First-principles data

formula, symmetry, case, functional, remark, result, observed
cubic TiPbO₃, "Pm3̄m, #221", at p = 6 GPa, LDA+SOC, -, calculated minimum vertical band gap 1.560 eV, -
GeSb₂SeTe₃, -, two-dimensional (2D) nanosheet, RPBE, "doubtful: the k-points may have missed a band edge, or a crossing of bands", E_vac − E_VBM 4.24 eV, -
SnPbSeTe, R3m, -, HSE06@PBE, -, calculated energy gap 0.54 eV, -
CdMg₂O₃, "P3̄m1, #164", -, DFT-PBEsol, -, enthalpy of formation -2.20 eV/atom, -
LaLi2In, Fm-3m, at 1 GPa, DFT (r2SCAN), -, density of electronic states g(E) within roughly 0.2 eV on either side of the Fermi level 0.230 states/eV per atom; mean Fermi velocity ⟨vF⟩ 4.198 10⁵ m/s, -
MgAg₄Ge, "P6̄m2, #187", -, SevenNet-l3i5 (machine-learned potential), -, min. optical phonon freq. at Γ (imag. as negative) -56.64 cm⁻¹, -
α-Cr₂O₃, -, -, rev-vdW-DF2, -, calculated energy gap 1.46 eV, band gap 3.5 eV (eskolaite)
SiZrCN, "P4/mmm, #123", -, DFT-PBEsol, -, calculated energy gap 0.00 eV, -
PbGeO₂, "P4/nmm, #129", -, DFT (LDA), -, enthalpy of formation -1.21 eV/atom, -
ReSeTe, -, two-dimensional (2D) nanosheet, DFT-PBEsol, -, density of electronic states g(E) within roughly 0.2 eV on either side of the Fermi level 0.790 states/eV per atom, -
AlGa₂BN₄, "P3m1, #156", at p = 8 GPa, HSE06@PBE, -, calculated energy gap 4.68 eV, -
PbSi₄C₄Sn, "Imm2, #44", -, MACE-MPA-0 (machine-learned potential), -, G_VRH 47.08 GPa; Hill-averaged Young's modulus 126.6 GPa, -
Hf10MnSb5, I422, -, DFT-PBE, -, maximum atom-resolved spin moment 1.930 μB, -
Ru₂BiAsO₆, "R3, #146", -, MACE-MPA-0 (machine-learned potential), doubtful: it relaxed to a cell whose proportions differ from the given one's by over 8%; without LO-TO splitting, highest-frequency Γ mode without LO–TO splitting 519 cm⁻¹, -
Hg₃Cd₂S₃Se₂, "R3m, #160", -, DFT-PBEsol, -, enthalpy of formation -0.34 eV/atom, -
ordered AlP₀.₆As₀.₄, "Imm2, #44", -, DFT-PBEsol, doubtful, CBM effective mass 0.32 m0, -
IrTe2, P-3m1, +1.5% biaxial strain in the (11-20) plane, PBE+D3(BJ), -, average volume per atom 24.1 A^3/atom, "unstrained IrTe2 (C2): volume 23.77 Å³/atom (100 K, diffraction)"
Pb₂Zn, "I4/mcm, #140", -, PET-OMAD-S (machine-learned potential), without LO-TO splitting, highest-frequency Γ mode without LO–TO splitting 129 cm⁻¹, -
TiPt₆Si₂, "P6̄, #174", -, PET-OMat-S (machine-learned potential), -, G_VRH 43.12 GPa; Hill-averaged Young's modulus 120.7 GPa; elastic constant C11 262.0 GPa; elastic constant C12 199.7 GPa; elastic constant C13 178.5 GPa; elastic constant C33 209.6 GPa, -
Nb₂CaO₆, "Pbcn, #60", -, PBE0@PBE, -, calculated minimum vertical band gap 6.459 eV, -
δ-SnAu, -, -4.5% (112̄0) biaxial strain, DFT-PBEsol, -, lattice parameter along the a axis 4.258 Å; c-axis length 5.285 Å; ρ_calc 12.05 g/cm³; mean nearest-neighbor separation 2.736 Å; shortest Sn–X distance (X in the first shell) 2.830 Å; d_max from Sn to its first coordination shell 2.862 Å, "unstrained SnAu (NiAs type, P63/mmc): a = 4.32, c = 5.52 Å, density 11.6 g/cm³"
Ba2ZrTiO6, P4/mmm, "+4.5% uniaxial strain along [001], other dimensions held", DFT (LDA), doubtful, reciprocal of the direction-averaged inverse hole effective mass 1.435 m0, -
TiSiC₂, "Pm, #6", -, DFT-PBEsol, -, calculated energy gap 1.15 eV, -
ordered MoSe₀.₂₅Te₁.₇₅, "P3m1, #156", -, DFT (LDA), doubtful, CBM effective mass 0.80 m0, -
KTl2Bi, Fm-3m, -, SevenNet-0 (machine-learned potential), without LO-TO splitting, highest-frequency Γ mode without LO–TO splitting 97 cm⁻¹, -
PbCaHf2O6, P4/mmm, -, DFT (r2SCAN), -, average volume per atom 13.9 A^3/atom, -
zinc-blende BP, F-43m, -0.5% uniaxial strain along [111], HSEsol, -, calculated energy gap 1.86 eV, unstrained BP (F-43m): band gap 2.0 eV (298 K)
Ti₃HfSi₃Ge, "Pm, #6", -, DFT-PBE, -, density of electronic states g(E) within roughly 0.2 eV on either side of the Fermi level 0.357 states/eV per atom, -
NiCu, Pmmn, "+1.5% biaxial strain in the (001) plane, other dimensions held", DFT-PBEsol, -, mean nearest-neighbor separation 2.467 Å; shortest Ni–X distance (X in the first shell) 2.467 Å; d_max from Ni to its first coordination shell 2.565 Å, -
cubic HfSrO₃, "Pm3̄m, #221", at p = 4 GPa, DFT-PBEsol, -, average volume per atom 13.6 A^3/atom, -
TiHfPb₂O₆, "P4/mmm, #123", -, rSCAN, doubtful, reciprocal of the direction-averaged inverse hole effective mass 0.482 m0, -
WSSe, -, "two-dimensional (2D) nanosheet, in-plane strain: -1.6%, biaxial", HSE06@PBE, doubtful, electron affinity 3.64 eV, -